## Zr4CdGa (space group I422)
HSE06 hybrid DFT results
volume: 21 Å³ per atom

## La1 Pt1 Si1 (space group I41md), biaxially strained by -1% in the (001) plane
PET-OMat-S (machine-learned potential) results
lowest optical phonon at the zone centre (negative if imaginary): 65.11 cm⁻¹

## Br2 Fr2 I1 K1 (space group C2/m)
r2SCAN+D3(BJ) results
mean electron mass: 0.35 electron masses

## Ca3 Cu2 Fe1 O6 (space group C2/m)
DFT (PBEsol) results
remark: without LO-TO splitting
top optical phonon: 613 cm⁻¹

## Ba2 Ir1 O4 (space group I4/mmm), ε = -1.5% along [110], all other strain components zero
MACE-MPA-0 (machine-learned potential) results
lowest optical phonon at the zone centre (negative if imaginary): 81.78 cm⁻¹

## Ga1 Lu1 O3 (space group Imma)
DFT (PBEsol) results
energy of formation: -2.7 eV per atom

## Ba1 P2 S8 Ti1 (space group P-3), biaxially strained by +1.5% in the (0001) plane
r2SCAN meta-GGA results
lowest optical phonon at the zone centre (negative if imaginary): 49.92 cm⁻¹

## Li2 S2 Se2 Si1 Zn1 (space group C2)
MACE-MPA-0 (machine-learned potential) results
shear modulus (Hill average): 19.32 GPa
Young's modulus (Hill average): 49.87 GPa
Poisson's ratio (Hill average): 0.291
longitudinal speed of sound in a polycrystal: 4.503 km/s
transverse speed of sound in a polycrystal: 2.446 km/s
elastic Debye temperature: 293.7 K

## Ca1 N6 (space group Fddd)
HSE06 hybrid DFT results
calculated smallest direct gap: 4.806 eV

## Mg1 Rh2 Y2 (space group Immm), pressure: 1.5 GPa
DFT (PBEsol) results
volume: 20 Å³ per atom

## TaVMoRu (space group P4mm), +1.5% biaxial strain in the (100) plane, other dimensions held
PET-MAD-S 1.6 (machine-learned potential) results
remark: without LO-TO splitting
top optical phonon: 270 cm⁻¹

## tetragonal rutile VO2
MACE-MPA-0 (machine-learned potential) results
volume: 10 Å³ per atom
experimental value: volume = 9.77 Å³/atom (diffraction)

## AlVO4 (space group F-43m)
B1WC results
remark: without LO-TO splitting
top optical phonon: 1076 cm⁻¹

## Fe2 Ga2 S5 (space group P-3m1), +1.2% axial strain in the [11-20] direction
r2SCAN meta-GGA results
remark: not the ground state
largest spin moment on one atom: 3.557 μB

## Ge1 La3 P1 Te2 Y1 (space group Pm)
PET-OMat-S (machine-learned potential) results
transverse speed of sound in a polycrystal: 2.378 km/s
elastic Debye temperature: 252.0 K

## Co2 Nb1 Ru1 (space group P4/mmm)
PET-OMat-S (machine-learned potential) results
energy of formation: -0.1 eV per atom

## Na2 O1 P2 Pt2 S7 (space group Cm)
DFT (PBEsol) results
remark: doubtful: the cell and its end members may not have kept one structure
energy of mixing from NaPtPS4 and NaPtPO4 in the I4/mcm structure: 9.662 meV/atom

## Al3 Ga1 P3 Sb1 (space group Cm), -3% axial strain in the [010] direction
DFT (PBEsol) results
energy relative to the unstrained cell: 7.350 meV/atom
uniaxial stress, positive in tension: -3.537 GPa

## Al1 B1 Ga2 N4 (space group R3m)
HSE06 hybrid DFT results
calculated smallest direct gap: 4.251 eV
hole mass (harmonic mean over directions): 0.550 m_e

## Mg2WPt3 (space group P4/mmm)
SOGGA results
volume: 15 Å³ per atom

## Ba2 La1 O6 Ru1 (space group P-1), (100) in-plane biaxial strain of +1%, no out-of-plane cell relaxation
HSE06 hybrid DFT results
remark: not the ground state
net moment: 0.3 μB per atom

## Cd2OTe (space group I-42d), -1.5% biaxial strain in the (001) plane
DFT (PBEsol) results
remark: without LO-TO splitting
top optical phonon: 413 cm⁻¹

## Hf1 Se6 Sn1 Zr1 (space group P312), biaxially strained by -0.5% in the (0001) plane
rVV10 results
energy relative to the unstrained cell: 0.466 meV/atom
mean in-plane stress, positive in tension: -0.565 GPa

## Ca1 Mg1 Si1 (space group F-43m)
TPSS results
calculated band gap: 0.6 eV
experimental value: Ca1 Mg1 Si1 (Pnma): band gap = 0.26 eV (photoemission)